| compound | symmetry | case | method | remark | result | experiment |
|---|---|---|---|---|---|---|
| BaZrPb2O7 | Imma | - | PBE | - | calculated Eg (direct) 0.646 eV | - |
| Al3AsSb2 | P3m1 | on the lattice of Ga3AsSb2 | r2SCAN | - | calculated band gap 0.74 eV | - |
| In2Ga3AlP6 | Cm, no. 8 | ε_[010] = -3%, uniaxial | PBEsol | - | atomic volume 21.5 Å3/atom | - |
| 6H-SiC | P63mc | - | GLLB-SC | doubtful: the k-points may have missed a band edge, or a crossing of bands | electron effective mass 0.60 m0 | electron mass 0.61 m_e (6H) |
| LaNbO4 | P21, no. 4 | - | PBEsol | - | atomic volume 12.9 Å3/atom | LaNbO4 (C2/c): volume 13.85 Å³/atom (diffraction) |
| Sc3InGaN5 | I4mm, no. 107 | +1% axial strain along [001] at fixed cross-section | PBE | - | calculated Eg (direct) 0.527 eV | - |
| ZrTiGe2Si2 | C2, no. 5 | +3% (001) biaxial strain | r2SCAN | - | average DOS within approximately ±0.2 eV of the Fermi level 0.327 states/eV per atom; strain energy per atom 21.20 meV/atom; direction-averaged in-plane stress σip (positive for tension) 6.634 GPa | - |
| InZnAs | F-43m, no. 216 | - | SevenNet-l3i5 (machine-learned potential) | - | atomic volume 25.0 Å3/atom | - |
| TlKPb2I6 | P4/mmm, no. 123 | - | PBEsol | - | atomic volume 48.0 Å3/atom | - |
| GeSi2C2Sn | P3m1, no. 156 | - | rSCAN | - | average DOS within approximately ±0.2 eV of the Fermi level 0.110 states/eV per atom | - |
| YRu2P2 | I4/mmm | - | PBEsol | - | average DOS within approximately ±0.2 eV of the Fermi level 0.386 states/eV per atom | - |
| Zn2SSe | P-4m2, no. 115 | - | PBE | - | calculated Eg (direct) 1.475 eV | - |
| TiZr5N6 | P-6m2, no. 187 | - | r2SCAN | - | calculated density 6.974 g/cm3; mean NN distance 2.263 angstrom; a 3.149 angstrom; c-axis lattice parameter 16.30 angstrom; mean Ti-site bond distance (CN = 6) 2.213 angstrom | - |
| NaCl-type LaS | - | - | r2SCAN | - | average DOS within approximately ±0.2 eV of the Fermi level 0.554 states/eV per atom; mean Fermi speed 7.229 10⁵ m/s; G_Hill 42.29 GPa; Young's modulus (Voigt–Reuss–Hill average) 108.7 GPa; elastic modulus C11 201.5 GPa; elastic modulus C12 25.36 GPa | - |
| Ga2PAs | Cm | +1.6% uniaxial strain along [001] | PBEsol | - | electron effective mass 0.15 m0 | - |
| CoSe | P63/mmc, no. 194 | ε_[0001] = -3.6%, uniaxial | PBEsol | - | atomic volume 13.7 Å3/atom | unstrained CoSe (P63/mmc): volume 15.12 Å³/atom (diffraction) |
| clausthalite (PbSe) | - | - | HSE03 | - | calculated Eg (direct) 0.549 eV | smallest direct gap 0.29 eV (rocksalt, 300 K) |
| Pb2SiC | Cm, no. 8 | - | PBEsol | doubtful | average DOS within approximately ±0.2 eV of the Fermi level 0.317 states/eV per atom | - |
| Sn3SiSe8 | Pmmm, no. 47 | - | r2SCAN | - | calculated band gap 0.00 eV | - |
| Ti2SeS | Pmm2 | +3.6% biaxial strain in the (010) plane | SevenNet-l3i5 (machine-learned potential) | - | strain energy per atom 29.48 meV/atom; direction-averaged in-plane stress σip (positive for tension) 7.847 GPa | - |
| SnPtSe4 | - | 2D form, ε_biax = -1% in plane | PBEsol | - | electron affinity 4.63 eV | - |
| K4Ga4SSe7 | P3m1, no. 156 | under an applied pressure of 2 GPa | rev-vdW-DF2 | - | atomic volume 27.6 Å3/atom | - |
| NbMoRu6 | P4/mmm, no. 123 | - | r2SCAN | - | atomic volume 14.3 Å3/atom | - |
| Y6ScInN8 | C2/m, no. 12 | - | mBJ | - | electron effective mass 0.36 m0 | - |